When unstrained SiO2 (P42/mnm) is measured, the optical gap is 8.75 eV (single crystal, 290 K, optical absorption threshold). With RPBE+D3, we obtain for stishovite (SiO2) (+2% uniaxial deformation along [100]) a calculated minimum direct energy gap of 5.092 eV.
With DFT (LDA), we obtain for In2AlP2As (I-4m2) a calculated minimum direct energy gap of 0.908 eV.
Calculations on defect chalcopyrite CdIn2Te4 (I-4) with PET-OMAD-S (machine-learned potential) yield a C44 of 19.52 GPa, a Poisson's ratio ν_H in the Hill approximation of 0.267, a polycrystalline longitudinal sound velocity of 2.702 km s⁻¹, a S-wave velocity of the polycrystalline material of 1.523 km s⁻¹ and a Debye temperature (elastic) of 155.1 K.
Calculations on hexagonal CdS (under 6 GPa pressure) with DFT-PBEsol yield a (V − V_0)/V_0 of -7.782 %.
Calculations on Ta2MoN3 (P-6m2) with DFT-PBEsol (remark: doubtful) yield a basal-plane ρ_e-ph at room temperature of 67.72 μΩ cm, a phonon resistivity ρ_ph parallel to c at room temperature of 89.90 μΩ cm, an electron-phonon interaction constant lambda of 1.938 and a mean free path l_e of conduction electrons at room temperature of 3.127 nm.
In experiments on Nb (Im-3m), the density is 8.5 g/cm³ (298 K) and a = 3.3 Å (body-centred cubic, 300 K, X-ray diffraction). Calculations on Nb (Im-3m) with DFT-PBEsol yield a ρ of 8.865 g/cm³, an average nearest-neighbour interatomic distance of 2.828 Å, an a-axis lattice constant of 3.265 Å and a ⟨d⟩ from the Nb site to its 8 NNs of 2.828 Å.
In experiments on MgZnO2 (alloy, P63mc), the band gap is 4.5 eV (film). With r²SCAN+D3(BJ), we obtain for MgZnO2 (P-6m2) (-3% equibiaxial strain in (0001)) a calculated minimum direct energy gap of 2.554 eV.
With DFT-PBEsol, we obtain for BaGaGeH (P3m1) an atomic volume of 20.4 Å3/atom.
Calculations on NaInSe2 (R-3m) (under 1 GPa pressure) with DFT-PBE yield a calculated minimum direct energy gap of 1.355 eV.
Calculations on CaSi2 (I4/mmm) with DFT-PBEsol yield a density of states within about 0.2 eV of the Fermi energy of 0.405 states/eV per atom and a mean Fermi velocity ⟨v_F⟩ of 6.788 10⁵ m/s.
Calculations on HfTiC2 (P4/mmm) with PET-OMAD-S (machine-learned potential) yield a bulk elastic modulus of 248 GPa.
Calculations on LiCdPS4 (I-4) with DFT-PBEsol (remark: without LO-TO splitting) yield a highest Γ-point phonon frequency of 544 cm^-1.